Simulation summary

[DD-r2SCANH with spin-orbit coupling] InSbSe3 (Pnma): computed band gap = 1.6 eV [measured: band gap = 0.92 eV (optical measurement)]
[hybrid DFT (HSE06)] NdCoH6 (R-3m) (remark: 4f levels left out): computed band gap = 2.7 eV
[HSEsol] SnTi₇Ba₁₆Se₃₂ (Cm): computed band gap = 2.6 eV
[r2SCANh] Al₈In₇Zn₈BiO₃₂ (C2/m): computed band gap = 2.9 eV